{"formula": "AuPd2Pt", "sg": "C2/m", "xc": "r²SCAN", "volume [Å³/atom]": 15.6}
{"formula": "Cd4SSe3", "sg": "C2/m", "xc": "PET-OMat-S (machine-learned potential)", "volume [Å³/atom]": 23.0}
{"formula": "SnCu3Pt4", "sg": "I4/mmm", "xc": "GGA-PBEsol", "volume [Å³/atom]": 14.2}
{"formula": "Rb2TeCl2Br4", "sg": "I4/m", "xc": "HSE", "volume [Å³/atom]": 35.4}
{"formula": "Sr4PoS3", "sg": "Pm-3m", "xc": "HSE", "volume [Å³/atom]": 30.9}
{"formula": "RuCr3", "sg": "P4/mmm", "xc": "r²SCAN", "remark": "doubtful", "volume [Å³/atom]": 12.9}
{"formula": "Pt4Ag5", "sg": "I4/mmm", "xc": "PET-OMAD-S (machine-learned potential)", "volume [Å³/atom]": 15.8}
{"formula": "Ga2TiZr5C2", "sg": "Amm2", "xc": "r2SCAN+D3(BJ)-ATM", "volume [Å³/atom]": 17.1}
{"formula": "rock salt indium arsenide", "sg": "Fm-3m", "experiment": "InAs (F-43m): volume = 27.79 Å³/atom (diffraction)", "xc": "MACE-MPA-0 (machine-learned potential)", "volume [Å³/atom]": 23.4}
{"formula": "Sn6InRh4", "sg": "I-42m", "xc": "MACE-MPA-0 (machine-learned potential)", "volume [Å³/atom]": 21.4}
{"formula": "Ni7Zr2", "sg": "C2/m", "experiment": "volume = 12.76 Å³/atom (diffraction)", "xc": "EAM (force field)", "volume [Å³/atom]": 12.4}
{"formula": "LiCaSb", "sg": "Pnma", "xc": "GGA-PBEsol", "volume [Å³/atom]": 23.8}
{"formula": "Cs2TeI4", "sg": "I4/mmm", "xc": "HSE", "volume [Å³/atom]": 55.6}
{"formula": "FeSc2C2", "sg": "C2/m", "xc": "GGA-PBEsol", "volume [Å³/atom]": 12.6}
{"formula": "Ni3SrGe2", "sg": "P63/mmc", "xc": "SevenNet-0 (machine-learned potential)", "volume [Å³/atom]": 16.9}
{"formula": "AuYMg2", "sg": "Cmcm", "xc": "r²SCAN", "volume [Å³/atom]": 22.7}